Calculated properties

r2SCAN predicts that tetragonal FeNiN (P4/mmm) has a V/N of 9.7 Å^3/atom.
r2SCAN+U+rVV10 gives monoclinic WCrF7 (C2/c) a V/N of 14.4 Å^3/atom.
r2SCAN predicts that ErHfZnSi2 (P4/mbm) has a V/N of 17.9 Å^3/atom.
r2SCAN+U gives monoclinic Mn2CuSrO5 (P2_1/m) a V/N of 11.4 Å^3/atom.
r2SCAN predicts that tetragonal Ti3BaN4 (P4/nmm) has a V/N of 13.0 Å^3/atom.
r2SCAN+U predicts that CuMn3O4 (C2/m) has a V/N of 11.6 Å^3/atom.
r2SCAN gives MnFeCo2 (Fm-3m) a V/N of 11.5 Å^3/atom.
r2SCAN+rVV10 predicts that monoclinic SnCr2Te5 (C2/m) has a V/N of 27.7 Å^3/atom.
r2SCAN gives rhombohedral Ga5Cu3Ba (R-3m) a V/N of 18.1 Å^3/atom.
r2SCAN gives K3DyF6 (P21/c) a V/N of 18.5 Å^3/atom.
r2SCANh gives monoclinic VFeO4 (Cc) a V/N of 10.3 Å^3/atom. When VFeO4 (Cmcm) is measured, the volume is 11.86 Å³/atom (diffraction).
r2SCAN gives orthorhombic SnLa3 (Cmcm) a V/N of 32.2 Å^3/atom. In the lab, SnLa3 (Pm-3m) shows a volume of 33.65 Å³/atom (diffraction).
r2SCAN gives orthorhombic Cu2SiO3 (P2_12_12_1) a V/N of 15.3 Å^3/atom.
r2SCAN gives tetragonal PtIr3Mn2Cr2 (P-4m2) a V/N of 13.8 Å^3/atom.
r2SCAN gives tetragonal Al2Mn2Y (I4/mmm) a V/N of 19.1 Å^3/atom.
r2SCAN+rVV10 gives AuSbS2 (P21/m) a V/N of 27.6 Å^3/atom.